Calculated properties

PBEsol gives trigonal Cu₄LaMg₂Sm in P3̄m1, #164 (2 + 2 superlattice) a calculated density of 6.290 g/cm^3, an average distance from each atom to its closest neighbor of 2.763 angstrom, an a-axis lattice constant of 4.571 angstrom, a unit-cell edge length c of 17.28 angstrom, a mean nearest-neighbour (NN) distance of lanthanum for a coordination number of 14 of 3.191 angstrom and a mean nearest-neighbour (NN) distance of samarium for a coordination number of 14 of 3.133 angstrom.
r²SCAN predicts that hexagonal AlAu₂Mg in P6₃/mmc, #194 has a calculated density of 10.37 g/cm^3, an average distance from each atom to its closest neighbor of 2.693 angstrom, an a-axis lattice constant of 4.362 angstrom, a unit-cell edge length c of 8.649 angstrom and a mean nearest-neighbour (NN) distance of aluminum for a coordination number of 6 of 2.629 angstrom.
r²SCAN gives monoclinic Fe₂GeMn₂Sc₄Si₃ in Pm, #6 (2 + 2 superlattice) a calculated density of 4.729 g/cm^3, an average distance from each atom to its closest neighbor of 2.572 angstrom, an a-axis lattice constant of 6.678 angstrom, a cell length b of 3.826 angstrom, a unit-cell edge length c of 7.675 angstrom and a cell angle beta (conventional cell) of 90.31 °.
r²SCAN gives Cd2HfAlPd4 in P4/mmm (1 + 1 superlattice) a calculated density of 10.78 g/cm^3, an average distance from each atom to its closest neighbor of 2.760 angstrom, an a-axis lattice constant of 4.622 angstrom, a unit-cell edge length c of 6.170 angstrom, a mean nearest-neighbour (NN) distance of hafnium for a coordination number of 8 of 2.817 angstrom and a mean nearest-neighbour (NN) distance of aluminum for a coordination number of 8 of 2.742 angstrom.
Experimentally, MnS2 (pyrite, Pa-3) has a density of 3.4816 g/cm³ (301 K, X-ray diffraction). rev-vdW-DF2 predicts that hexagonal MnS₂ (manganese disulfide) in P6₃/mmc, #194 has a calculated density of 4.145 g/cm^3, an average distance from each atom to its closest neighbor of 2.272 angstrom, an a-axis lattice constant of 3.079 angstrom, a unit-cell edge length c of 11.62 angstrom and a mean nearest-neighbour (NN) distance of manganese for a coordination number of 6 of 2.272 angstrom.
r²SCAN predicts that orthorhombic Ag₄Ba₂GeSiZn₂ in Pmm2, #25 (1 + 1 superlattice) has a calculated density of 6.807 g/cm^3, an average distance from each atom to its closest neighbor of 2.800 angstrom, an a-axis lattice constant of 4.558 angstrom, a cell length b of 4.642 angstrom, a unit-cell edge length c of 10.81 angstrom and a mean nearest-neighbour (NN) distance of silicon for a coordination number of 4 of 2.654 angstrom.
r²SCAN gives tetragonal IrPtRh₆ in P4/nmm, #129 (2 + 2 superlattice) a calculated density of 14.88 g/cm^3, an average distance from each atom to its closest neighbor of 2.689 angstrom, an a-axis lattice constant of 3.828 angstrom, a unit-cell edge length c of 15.30 angstrom, a mean nearest-neighbour (NN) distance of platinum for a coordination number of 12 of 2.717 angstrom and a mean nearest-neighbour (NN) distance of iridium for a coordination number of 12 of 2.696 angstrom.
r²SCAN predicts that tetragonal ordered InAs₀.₅P₀.₅ in P4/mmm, #123 (1 + 1 superlattice) has a calculated density of 6.356 g/cm^3, an average distance from each atom to its closest neighbor of 2.792 angstrom, an a-axis lattice constant of 3.949 angstrom, a unit-cell edge length c of 5.621 angstrom, a mean nearest-neighbour (NN) distance of phosphorus for a coordination number of 6 of 2.798 angstrom and a mean nearest-neighbour (NN) distance of arsenic for a coordination number of 6 of 2.798 angstrom.
HSE06 gives rhombohedral Cu₂GaInO₄ in R3̄m, #166 (1 + 1 superlattice) a calculated density of 6.315 g/cm^3, an average distance from each atom to its closest neighbor of 1.908 angstrom, an a-axis lattice constant of 3.143 angstrom, a unit-cell edge length c of 34.63 angstrom, a mean nearest-neighbour (NN) distance of indium for a coordination number of 6 of 2.139 angstrom and a mean nearest-neighbour (NN) distance of gallium for a coordination number of 6 of 2.046 angstrom.
Experiment gives AgInS2 (R-3m) a = 3.772, c = 19.349 Å (293 K, synchrotron powder X-ray diffraction). Experiment gives AgInS2 (chalcopyrite, I-42d) a density of 5 g/cm³ (X-ray). PBEsol gives rhombohedral AgInS₂ (silver indium sulfide) in R3̄m, #166 a calculated density of 6.215 g/cm^3, an average distance from each atom to its closest neighbor of 2.661 angstrom, an a-axis lattice constant of 3.761 angstrom, a unit-cell edge length c of 18.77 angstrom and a mean nearest-neighbour (NN) distance of sulfur for a coordination number of 6 of 2.676 angstrom.
r²SCAN predicts that YGaGe in P2/m (1 + 1 superlattice) has a calculated density of 5.846 g/cm^3, an average distance from each atom to its closest neighbor of 2.633 angstrom, an a-axis lattice constant of 6.261 angstrom, a cell length b of 4.028 angstrom, a unit-cell edge length c of 10.69 angstrom and a cell angle beta (conventional cell) of 103.0 °.
PBEsol gives orthorhombic Co₂Mo₂TaTi₂W in Pmm2, #25 (2 + 2 superlattice) a calculated density of 11.04 g/cm^3, an average distance from each atom to its closest neighbor of 2.640 angstrom, an a-axis lattice constant of 3.155 angstrom, a cell length b of 4.263 angstrom, a unit-cell edge length c of 17.24 angstrom and a mean nearest-neighbour (NN) distance of tungsten for a coordination number of 14 of 2.826 angstrom.